Simulation summary

When AlAs₃Ga₃P (Cm, #8) (+2.4% biaxial strain in the (010) plane, other dimensions held) is calculated with PBE0@PBE, the computed VBM–CBM gap is 1.97 eV.

We ran PBE on Al₃AsBi₂Ga₃Sb₃ (Cm, #8) (at 6 GPa) and found that its computed VBM–CBM gap is 0.46 eV.

We ran HSE06@PBE on SSe₃Te₂Zn₆ (P3m1, #156) (at 1.5 GPa) and found that its computed VBM–CBM gap is 1.19 eV.

In the lab, Fe2As (P4/nmm) shows a band gap of 0 eV (metallic, no gap). When Fe2As (P4/nmm) is calculated with r2SCAN, the computed VBM–CBM gap is 0.00 eV.